First-principles data

Within BEEF-vdW, CuRuHfMg (space group F-43m) is found to have a min. optical phonon freq. at Γ (imag. as negative) of 141.0 cm⁻¹.

tetragonal SrTiO3 (space group I4/mcm) (+1.2% shear strain between [110] and [001]) was studied in HSE (remark: without LO-TO splitting), where its highest optical phonon frequency at Γ equals 855 cm⁻¹. As measured, unstrained SrTiO3 (cubic perovskite, Pm-3m) has a highest zone-centre phonon of 546 cm⁻¹ (earlier experimental reports).

HfZrTiN3 (space group C2) was studied in r²SCAN, where its cell parameter a equals 5.469 angstrom, its b equals 9.479 angstrom, its lattice constant c equals 3.158 angstrom, its ρ_calc equals 8.931 g/cm³, its average distance from each atom to its closest neighbor equals 2.205 angstrom and its average nearest-neighbor distance around Ti (CN = 6) equals 2.217 angstrom.

NbCuO3 (space group C2/m) was studied in GGA-PBEsol (remark: without LO-TO splitting), where its highest optical phonon frequency at Γ equals 877 cm⁻¹.

Within HSE, InZnPtTi (space group F-43m) is found to have an average volume per atom of 16.5 Å³/atom.

Within HSE, InAl2Co6Hf3 (space group Immm) is found to have a density of electronic states g(E) within roughly 0.4 eV on either side of the Fermi level of 0.440 states/eV per atom, a spin polarization near E_F of -30.72 % and a maximum site-projected spin moment of 1.808 μ_B.

Within HISS, MnV2 (space group I4/mmm) (remark: without LO-TO splitting) is found to have a highest optical phonon frequency at Γ of 426 cm⁻¹.

Mo2VTa3 (space group P4/mmm) was studied in optB88-vdW, where its average volume per atom equals 16.5 Å³/atom.

Within DD-r2SCANH+SOC, Ag3K3P2 (space group R-3m) (with the lattice vectors of K3Ag3As2) is found to have a calculated band gap E_g of 2.18 eV.

Within PBEsol+U, ordered Mg0.5Cd0.25Zn0.25Te (space group P-42m) is found to have a θ_D from elastic constants of 182.1 K.

LuBr2Cl (space group P1) (with the lattice vectors of InBr2Cl) was studied in DD-r2SCANH, where its calculated band gap E_g equals 6.41 eV.

CaSn2Se3 (space group Immm) (+1.5% shear strain between [001] and [010]) was studied in HSE (remark: doubtful: the cell may not be fully relaxed), where its calculated band gap E_g equals 0.82 eV.

Ni2CaP2 (space group I4/mmm) was studied in r²SCAN, where its ΔH_f equals -0.93 eV per atom.

ordered TiPtNiIn0.5Al0.5 (space group P-4m2) (uniaxial [001] strain of -0.5%) was studied in r2SCAN+rVV10, where its density of electronic states g(E) within roughly 0.2 eV on either side of the Fermi level equals 0.742 states/eV per atom.

CuNiSr2As2 (space group P-6m2) was studied in LDA, where its density of electronic states g(E) within roughly 0.2 eV on either side of the Fermi level equals 0.518 states/eV per atom.

ordered MgSn0.5Si0.5P2 (space group I-4) was studied in GGA-PBEsol, where its orientationally averaged effective hole mass (harmonic average) equals 0.426 m_e, its VRH shear modulus G equals 28.86 GPa, its Young's modulus E in the Hill approximation equals 75.79 GPa, its c11 equals 99.76 GPa and its c12 equals 51.15 GPa.

Within GGA-PBEsol, AgCo3La2Si4 (space group C222) (remark: doubtful: the cell and its end members may not have kept one structure) is found to have a mixing energy relative to LaAg2Si2 and LaCo2Si2 in the I4/mmm structure of 76.86 meV/atom.

calcium trisulfide (CaS3) (space group P-421m) was studied in HSE, where its average volume per atom equals 20.5 Å³/atom.

Within r²SCAN, Ir5Cd (space group P4/mmm) is found to have a min. optical phonon freq. at Γ (imag. as negative) of 64.06 cm⁻¹.

Within rVV10, ordered Sn0.75Ge0.25Se2 (space group P2/m) is found to have a ΔH_f of -0.24 eV per atom.

Within optB88-vdW, PtPdTe2 (space group C2/m) is found to have an average volume per atom of 23.1 Å³/atom.

ordered HfTe0.75Se0.25 (space group I4mm) was studied in r²SCAN (remark: doubtful: it includes the strain energy of another functional's geometry), where its ΔH_f equals -0.87 eV per atom.

Sc2YLa5O12 (space group P1) was studied in MACE-MPA-0 (machine-learned potential), where its polycrystalline transverse sound velocity equals 2.952 km s⁻¹ and its θ_D from elastic constants equals 388.6 K.

ZrNiAl-type RuHfP was studied in HSE, where its average volume per atom equals 14.8 Å³/atom.

Ti6SiAs (space group Pm-3) was studied in r²SCAN (remark: doubtful), where its room-temperature resistivity equals 113.8 μΩ·cm.

Within LDA, B3P2N (space group P3m1) is found to have an electron effective mass of 0.49 m_e.

Within r²SCAN, CdCaK2Sb2 (space group P-4m2) (uniaxial [100] strain of +2.4%) is found to have a min. optical phonon freq. at Γ (imag. as negative) of 70.54 cm⁻¹.

BTeF (space group Amm2) was studied in PET-MAD-S 1.6+D3(BJ) (machine-learned potential) (remark: without LO-TO splitting), where its highest optical phonon frequency at Γ equals 1320 cm⁻¹.

NiWSe4 (space group P2/c) was studied in HSE (remark: doubtful: a missing or small moment may come from starting with too little spin, or none), where its calculated band gap E_g equals 0.00 eV.

Within OFR2, AgNiHf2 (space group Fm-3m) is found to have an average volume per atom of 17.3 Å³/atom.

Within r²SCAN, InGaAlP3 (space group Cm) is found to have a mean P-site bond distance (CN = 4) of 2.431 angstrom.

Al5P3Sb2 (space group R3m) (-3% biaxial strain in the (10-10) plane) was studied in LDA, where its calculated band gap E_g equals 0.00 eV.